AlGeZr (No. 63)
functional: DFT (r2SCAN)
mean atomic volume: 18.3 Å^3/atom

Al2CaZn3 (No. 191)
functional: DFT (r2SCAN)
mean atomic volume: 17.8 Å^3/atom

AlHSSe (No. 8)
functional: r²SCAN+rVV10
mean atomic volume: 20.2 Å^3/atom

LaO8RuSr3Zn (No. 38)
functional: DFT (r2SCAN)
mean atomic volume: 13.8 Å^3/atom

C14H6F8Si (No. 15)
functional: r²SCAN+rVV10
mean atomic volume: 11.0 Å^3/atom

Au2Br6Ga (No. 15)
functional: r²SCAN+rVV10
mean atomic volume: 35.8 Å^3/atom

CaPd5Sn (No. 123)
functional: DFT (r2SCAN)
mean atomic volume: 18.0 Å^3/atom

PSbY3 (No. 62)
functional: r²SCAN+rVV10
mean atomic volume: 25.8 Å^3/atom

BaIr2Ni (No. 166)
functional: DFT (r2SCAN)
mean atomic volume: 22.9 Å^3/atom

GaIr3Y4 (No. 25)
functional: DFT (r2SCAN)
mean atomic volume: 22.0 Å^3/atom

F8Mo2O (No. 12)
functional: r²SCAN+U+rVV10
mean atomic volume: 14.8 Å^3/atom

AuFePd4 (No. 47)
functional: DFT (r2SCAN)
mean atomic volume: 15.0 Å^3/atom

FeMnO5Y (No. 55)
functional: r²SCAN+U
mean atomic volume: 11.1 Å^3/atom

CrGeO6Pd (No. 102)
functional: DFT (r2SCAN)
mean atomic volume: 9.8 Å^3/atom

Co5Mn6Ru (No. 71)
functional: DFT (r2SCAN)
mean atomic volume: 11.8 Å^3/atom

BiRhBr6 (C2)
functional: r²SCAN+rVV10
mean atomic volume: 30.8 Å^3/atom

Rh5V (No. 65)
functional: DFT (r2SCAN)
mean atomic volume: 13.5 Å^3/atom

Au3Cs2Sb4 (No. 69)
functional: r²SCAN+rVV10
mean atomic volume: 34.0 Å^3/atom

Ce2ThN3 (P-3m1)
functional: DFT (r2SCAN)
mean atomic volume: 16.9 Å^3/atom

Si2Y (No. 12)
functional: DFT (r2SCAN)
mean atomic volume: 19.8 Å^3/atom
measured: Si2Y (P6/mmm): volume = 17.71 Å³/atom (diffraction)

Ag5AuGa2 (No. 71)
functional: DFT (r2SCAN)
mean atomic volume: 17.0 Å^3/atom

hollandite-type Cr4O8Rb
functional: r²SCAN+U
mean atomic volume: 11.0 Å^3/atom
measured: Cr4O8Rb (C2/m): volume = 11.02 Å³/atom (diffraction)

NiP4Ru (No. 10)
functional: DFT (r2SCAN)
mean atomic volume: 14.3 Å^3/atom

MnZn5 (No. 65)
functional: DFT (r2SCAN)
mean atomic volume: 13.9 Å^3/atom